Computed values

r²SCAN+U gives strontium nickel tungstate (C2/m, no. 12) (remark: has imaginary modes; without LO-TO splitting) an ω<sub>max</sub>(Γ) of 853 cm-1. In experiments on Sr2NiWO6 (I4/m), the highest zone-centre phonon is 850 cm⁻¹ (powder, Raman).

r²SCAN+U predicts that Cr<sub>2</sub>Ca<sub>3</sub>O<sub>7</sub> (Cmc2<sub>1</sub>, no. 36) (remark: without LO-TO splitting) has an ω<sub>max</sub>(Γ) of 800 cm-1.

r2SCAN gives RuMgF<sub>6</sub> (R-3, no. 148) (remark: without LO-TO splitting) an ω<sub>max</sub>(Γ) of 646 cm-1.

r2SCAN gives zircon-type holmium orthovanadate (remark: without LO-TO splitting) an ω<sub>max</sub>(Γ) of 921 cm-1. When it is measured, the highest zone-centre phonon is 891 cm⁻¹ (Raman).

r²SCAN+rVV10 gives Ba5SnS6 (C2/m) (remark: has imaginary modes; without LO-TO splitting) an ω<sub>max</sub>(Γ) of 235 cm-1.

r2SCAN gives WPb<sub>2</sub>O<sub>5</sub> (C2/m, no. 12) (remark: without LO-TO splitting) an ω<sub>max</sub>(Γ) of 946 cm-1. In the lab, it shows a highest zone-centre phonon of 923 cm⁻¹ (powder, Raman and infrared spectroscopy).

r²SCAN+U predicts that CrGeVO<sub>6</sub> (P4<sub>2</sub>nm, no. 102) (remark: without LO-TO splitting) has an ω<sub>max</sub>(Γ) of 822 cm-1.

r²SCAN+rVV10 predicts that K2CaZr(C2O4)4·8H2O (I-4) (remark: without LO-TO splitting) has an ω<sub>max</sub>(Γ) of 3643 cm-1.